First-principles data

| crystal | symmetry | functional | volume per atom [Å^3/atom] | observed |
|---|---|---|---|---|
| Ca₃TaAs₃O | Pnma, No. 62 | r²SCAN | 24.5 | - |
| Ti₂PdIn | P2₁/m, No. 11 | r²SCAN | 17.3 | - |
| YBi5 | Cmmm | r2SCAN+rVV10 | 30.4 | - |
| HfCrRuGa | F-43m, No. 216 | r²SCAN | 15.3 | - |
| La₃Ni₂Zn₂ | C2/m, No. 12 | r²SCAN | 23.6 | - |
| CaMgZn | P4/nmm, No. 129 | r²SCAN | 24.8 | - |
| La₂Cu₂O₅ | C2/m, No. 12 | r2SCAN+U | 14.1 | La2Cu2O5 (Pbam): volume 12.53 Å³/atom (diffraction) |
| Ba₂CaAlSn₂ | Ibam, No. 72 | r²SCAN | 35.0 | - |